| crystal | space group | observed | method | formation energy per atom [eV per atom] |
|---|---|---|---|---|
| AgAlMg₂Te₄ | Pmn2₁ | - | DFT-r2SCAN | -0.7 |
| Ca₄IrO₆ | R-3c | - | DFT-r2SCAN | -2.6 |
| CdPb₃Zr₅ | P6₃/mcm | - | DFT-r2SCAN | -0.4 |
| Y6As5 | C2/m | - | DFT-r2SCAN | -1.6 |
| Ga₃SiY₃ | Imm2 | - | DFT-r2SCAN | -0.8 |
| Ba2TiSi2O8 | P4bm | - | DFT-r2SCAN | -3.3 |
| TaNb4C4 | I4/m | - | r2SCAN+rVV10 | -0.7 |
| AsCa₂Te | C2/m | - | DFT-r2SCAN | -1.4 |
| HgCdSeS | R3m | - | DFT-r2SCAN | -0.5 |
| ErGe₂Ni₂ | I4/mmm | - | DFT-r2SCAN | -0.7 |
| AsSc₃Te₂ | R-3m | - | DFT-r2SCAN | -1.5 |
| Er₂O₄Sr | Pnma | - | DFT-r2SCAN | -3.7 |
| hexagonal CW | P-6m2 | formation enthalpy = -40.1 kJ/mol, or -0.208 eV per atom (at 298 K, by combustion calorimetry) | DFT-r2SCAN | -0.2 |
| DyTe₂Tl | R-3m | - | DFT-r2SCAN | -1.3 |
| CaPt3Ge | P4mm | - | DFT-r2SCAN | -0.8 |
| BrPtY | P-3m1 | - | DFT-r2SCAN | -1.6 |
| ZnIn2SnO6 | R3 | - | r2SCAN+rVV10 | -1.8 |
| NaO₄Ti₂ | Pnma | - | DFT-r2SCAN | -3.0 |
| Ba₄Bi₃O₁₁ | Amm2 | - | DFT-r2SCAN | -1.9 |
| CrO₄V-III | - | - | DFT-r2SCAN | -2.5 |
| CoRuS₄ | P2₁/c | - | DFT-r2SCAN | -0.6 |
| ordered BeSe₀.₅S₀.₅ | P-4m2 | - | DFT-HSE06 | -1.1 |
| AlCo₃Mn₂ | Cmmm | - | DFT-r2SCAN | -0.3 |
| Ti2Be2Ga | P4/mbm | - | DFT-r2SCAN | -0.4 |